PET-OMat-S (machine-learned potential) gives VHf2NbO8 [Cmm2] a modulus of rigidity (Hill average) of 83.04 GPa, a Hill-averaged Young's modulus of 219.0 GPa, a ν (Hill average) of 0.319, a polycrystalline longitudinal sound velocity of 6.612 km/s, a polycrystalline transverse sound velocity of 3.412 km/s and a Debye characteristic temperature from elastic data of 494.1 K.

MACE-MPA-0 (machine-learned potential) predicts that MgZn5O6 [Cm, #8] has a bulk modulus B0 of 129 GPa.

rSCAN gives WMo [Cmmm, #65] (biaxially strained by -3% in the (100) plane) a DOS within ~0.2 eV of EF of 0.501 states/eV per atom.

PET-OMat-S+D3(BJ) (machine-learned potential) gives Sr2GaTaO6 [I4/m, #87] (biaxially strained by -1% in the (001) plane) a V/N of 12.3 Å^3/atom. As measured, unstrained Sr2GaTaO6 (I4/m) has a volume of 12.27 Å³/atom (298 K, diffraction).

DFT-PBE predicts that Al4P3As [Cm] has a V/N of 21.5 Å^3/atom.

DFT-PBE predicts that Zn2SeTe [R3m] has a V/N of 26.4 Å^3/atom.

DFT-PBEsol predicts that CsTlTiH6 [P3m1, #156] has an elastic tensor component C13 of 13.01 GPa, an elastic tensor component C33 of 18.01 GPa, an elastic tensor component C44 of 11.60 GPa, a ν (Hill average) of 0.243, a polycrystalline longitudinal sound velocity of 2.573 km/s and a polycrystalline transverse sound velocity of 1.500 km/s.

DFT-HSE06 gives ScAlO3 [R3m] a calculated band-gap energy of 5.98 eV.

DFT-PBEsol gives HfZrRe2Si2 [Amm2, #38] (remark: doubtful: it includes the strain energy of another functional's geometry) a ΔEf of -0.84 eV/atom.

DFT-PBE predicts that PtNiSi [P63/mmc, #194] (at a pressure of 10 GPa) has a V/N of 12.4 Å^3/atom.

PBE+D3(BJ) gives Zr2WMoS8 [P3m1, #156] (ε_[1-100] = +1.5%, uniaxial) a V/N of 19.5 Å^3/atom.

DFT (LDA) predicts that 2H-Ag (+1% strain along the [0001] axis, no transverse cell relaxation) has a DOS within ~0.2 eV of EF of 0.286 states/eV per atom, a strain energy of 0.994 meV atom⁻¹ and an axial stress under uniaxial loading (tensile positive) of 2.034 GPa.